Computed values

SevenNet-l3i5+D3(BJ) (machine-learned potential) run on BaSrZr2O6 (Imm2) (remark: without LO-TO splitting) finished: highest Γ-point phonon frequency = 788 cm⁻¹
hybrid DFT (HSE06) run on Sc3AsS2 (C2/m) finished: mean density of states in a window of roughly ±0.4 eV centred on EF = 0.359 states/eV per atom
r2SCAN+D3(BJ) run on CuNCO (Cmcm) finished: ρ = 3.475 g cm⁻³, mean nearest-neighbour (NN) spacing = 1.379 Å, lattice parameter b = 9.948 Å, cell parameter along the c axis = 4.972 Å, average distance from the Cu site to its 2 nearest neighbors = 1.926 Å
WC run on SrCaAgSb (F-43m) finished: average volume per atom = 27.8 A^3/atom
DFT (PBEsol) run on RaAgSF (P4/nmm) (remark: doubtful) finished: total (electronic + ionic) dielectric constant = 15.9
LDA+U run on Eu3InO (Pm-3m) finished: mean density of states in a window of roughly ±0.2 eV centred on EF = 0.595 states/eV per atom, spin polarisation of the electronic states near the Fermi level = -37.46 %, largest local spin magnetic moment μ_spin = 6.810 Bohr magnetons
r2SCAN+SOC run on BaCuAs2 (R-3m) finished: mean density of states in a window of roughly ±0.2 eV centred on EF = 0.581 states/eV per atom
DFT-LDA run on α-quartz germanium dioxide (P3121), +3% biaxial strain parallel to (0001) (remark: without LO-TO splitting) finished: highest Γ-point phonon frequency = 927 cm⁻¹ [measured: unstrained GeO2 (P3121): highest zone-centre phonon = 960 cm⁻¹ (Raman)]
DFT (r2SCAN) run on Ca6S5Te (C2/m) finished: hole conductivity effective mass (directional harmonic mean) = 0.536 m₀
DFT (r2SCAN) run on AlSc2In (Cmcm) finished: ρ = 4.628 g cm⁻³, mean nearest-neighbour (NN) spacing = 2.989 Å, lattice parameter b = 10.13 Å, cell parameter along the c axis = 4.954 Å, average distance from the Al site to its 12 nearest neighbors = 3.098 Å
hybrid DFT (HSE06) run on LuScIn2 (P4/mmm) finished: average volume per atom = 23.8 A^3/atom
DFT (r2SCAN) run on V2Pt3Zn (P4/mmm) finished: unit cell dimension a = 2.729 Å, cell parameter along the c axis = 11.34 Å, ρ = 14.81 g cm⁻³, mean nearest-neighbour (NN) spacing = 2.682 Å, smallest first-neighbour distance of platinum = 2.663 Å, longest Pt–X distance (X = first-shell neighbor) = 2.729 Å
DFT (PBEsol) run on Cd3Zn3S2Se4 (Cm) (remark: doubtful) finished: total (electronic + ionic) dielectric constant = 10.2
WC run on tetragonal lanthanum vanadate (remark: doubtful: it includes the strain energy of another functional's geometry) finished: E_f = -3.04 eV atom⁻¹
hybrid DFT (HSE06) run on Y2HfTiN2O4 (C2) (remark: doubtful: the cell and its end members may not have kept one structure) finished: ΔH_mix relative to YTiNO2 (I212121) and YHfNO2 (I212121) = 5.791 meV atom⁻¹
DFT (r2SCAN) run on Hg4Zn2SeTe5 (Cm) finished: avg. distance from Zn to its 4 NNs = 2.655 Å
DFT (r2SCAN) run on tetragonal CsAgCl2 finished: average volume per atom = 31.6 A^3/atom [measured: CsAgCl2 (Cmcm): volume = 29.84 Å³/atom (diffraction)]
BEEF-vdW run on Ru4Ni3PdP4 (P-43m) finished: transverse wave speed cT in a polycrystalline solid = 3.173 km/s, θD from elastic constants = 443.9 K
DFT (r2SCAN) run on CdHgS2 (R3m), at 4.5 GPa finished: average volume per atom = 24.1 A^3/atom
DFT-LDA run on ZnTe (R3m) finished: average volume per atom = 27.0 A^3/atom [measured: ZnTe (F-43m): volume = 28.08 Å³/atom (diffraction)]
DFT (r2SCAN) run on CdZn2Se3 (Imm2), at 4 GPa finished: calculated minimum direct band gap = 1.653 eV
WC run on Sr2AuO2Cl (R-3m) finished: electron band mass = 0.67 m₀
DFT (r2SCAN) run on In2SnTe (I-42d) finished: average volume per atom = 36.6 A^3/atom
PET-OMat-S (machine-learned potential) run on Zr3Bi (P63/mmc) (remark: without LO-TO splitting) finished: highest Γ-point phonon frequency = 183 cm⁻¹
MVS run on Ti2Si3C5 (Imm2) finished: electron band mass = 0.50 m₀
hybrid DFT (HSE06) run on Cd3Zn2S3Se2 (R3m) (remark: doubtful: it includes the strain energy of another functional's geometry) finished: E_f = -0.82 eV atom⁻¹
DFT (r2SCAN) run on CsAgBr2 (R-3m) finished: average volume per atom = 33.7 A^3/atom [measured: CsAgBr2 (Cmcm): volume = 33.86 Å³/atom (diffraction)]
DFT (r2SCAN) run on BaSrBi2O2Se3 (Cm) finished: minimum optical phonon frequency ω_min at the Γ point (imaginary modes negative) = 49.59 cm⁻¹
DFT (PBEsol) run on CaIn2As2 (R-3m) finished: E_f = -0.58 eV atom⁻¹
DFT (r2SCAN) run on C16 NiZr2 (I4/mcm) finished: mean density of states in a window of roughly ±0.4 eV centred on EF = 1.064 states/eV per atom, highest Γ-point phonon frequency of the simulation cell = 207.8 cm⁻¹
hybrid DFT (HSE06) run on VSnO2 (R-3m) finished: calculated energy gap = 0.00 eV
vdW-DF run on HgP2 (P63/mmc), at 2 GPa (remark: doubtful: it relaxed to a cell whose proportions differ from the given one's by over 8%; without LO-TO splitting) finished: highest Γ-point phonon frequency = 479 cm⁻¹